Benchmark for GeAs (C2/m)

Density
- experiment: 5.37 g/cm³ (SiAs type, directly measured density)
- calculated, vdW-DF-cx: 5.39 g/cm³
- calculated, HSE06+D3: 5.62 g/cm³
- calculated, r2SCAN+D4: 4.94 g/cm³
- calculated, r2SCAN: 4.75 g/cm³

Band gap
- experiment: 0.8 eV (monoclinic layered, single crystal, 77 K, scanning tunnelling spectroscopy)
- calculated, DD-r2SCANH with spin-orbit coupling: 0.65 eV
- calculated, HSE06+D3: 0.73 eV
- calculated, r2SCAN+D4: 0.00 eV
- calculated, r2SCAN: 1.13 eV
- calculated, vdW-DF-cx: 0.18 eV
- calculated, HSE06: 1.26 eV